formula	space group	case	experiment	method	remark	calculated largest gap near EF [eV]	calculated gap between the highest occupied and lowest unoccupied levels [eV]
RbLaS2	R-3m	neutral La vacancy, 28-atom cell	RbLaS2 (R-3m): band gap 3.84 eV (doped, band edge in photoluminescence excitation)	evGW@r²SCAN	doubtful: a single step from semilocal orbitals may not be sound here	3.537	0.817
Zn3SSe2	P3m1, #156	-	-	HSE06	-	2.542	2.542
In2MgGeO6	R3, #146	-	-	LDA	-	2.016	2.016
RuMgCaH6	F-43m, #216	-	-	evGW0@PBEsol	-	4.057	4.057